{"formula": "FeBi2ScO6", "sg": "R3", "case": "ε_biax = +1% in the (0001) plane", "xc": "SevenNet-l3i5 (machine-learned potential)", "volume [Å³/atom]": 13.6}
{"formula": "ordered TiS1.5Se0.5", "sg": "P3m1", "case": "ε_biax = -1.6% in the (0001) plane", "xc": "PBE+D3(BJ)", "volume [Å³/atom]": 18.7}
{"formula": "lithium tantalate (LiTaO3)", "sg": "Cmcm", "xc": "PET-MAD-S 1.6 (machine-learned potential)", "volume [Å³/atom]": 13.8, "measured": "LiTaO3 (R3c): volume 10.57 Å³/atom (293 K, diffraction)"}
{"formula": "ZnO", "sg": "F-43m", "case": "-1.5% biaxial strain in the (110) plane", "xc": "WC", "volume [Å³/atom]": 11.6, "measured": "unstrained ZnO (P63mc): volume 11.90 Å³/atom (293 K, diffraction)"}
{"formula": "CuAsF4", "sg": "Cmmm", "case": "pressure: 8 GPa", "xc": "MACE-MPA-0 (machine-learned potential)", "volume [Å³/atom]": 12.9}
{"formula": "beta-germanium(IV) nitride", "case": "[1-100] axis strained uniaxially by +2.25%", "xc": "GGA-PBEsol", "volume [Å³/atom]": 12.5}
{"formula": "NbWC2", "sg": "R-3m", "xc": "GGA-PBE", "volume [Å³/atom]": 10.8}
{"formula": "MoTiHf2Si4", "sg": "Pm", "case": "ε_biax = -2% in the (001) plane", "xc": "r²SCAN", "volume [Å³/atom]": 15.4}
{"formula": "Al2ScYO6", "sg": "I-42m", "xc": "SevenNet-l3i5 (machine-learned potential)", "volume [Å³/atom]": 10.0}
{"formula": "Ni2MnCo2Fe5", "sg": "P4/mmm", "case": "[100] axis strained uniaxially by -2%", "xc": "GGA-PBEsol", "volume [Å³/atom]": 10.9}
{"formula": "ordered GeSe0.5Te0.5", "sg": "Cm", "xc": "r²SCAN", "volume [Å³/atom]": 26.1}
{"formula": "B1 indium(III) nitride", "case": "[001] axis strained uniaxially by +0.8%", "xc": "rSCAN", "volume [Å³/atom]": 12.6, "measured": "unstrained InN (P63mc): volume 15.39 Å³/atom (diffraction)"}
{"formula": "Si2GeP4", "sg": "P2_1/m", "xc": "r²SCAN", "volume [Å³/atom]": 22.1}
{"formula": "Sn3S2Se", "sg": "P-3m1", "xc": "GGA-PBEsol", "volume [Å³/atom]": 24.4}
{"formula": "NbTaLi2O6", "sg": "R3", "case": "ε_biax = +2% in the (0001) plane", "xc": "GGA-PBE", "volume [Å³/atom]": 11.2}
{"formula": "PtTiSSe3", "sg": "P3m1", "xc": "rev-vdW-DF2", "volume [Å³/atom]": 21.5}